1. demicheleite-(Br) (bismuth sulfide bromide) in Pnma, No. 62: r²SCAN+D3 mean atomic volume 27.5 A^3/atom; vs experimental value: volume = 26.00 Å³/atom (diffraction)
2. Pt5Se4 in P21/c, No. 14: GGA-PBE mean atomic volume 19.2 A^3/atom; vs experimental value: volume = 18.35 Å³/atom (diffraction)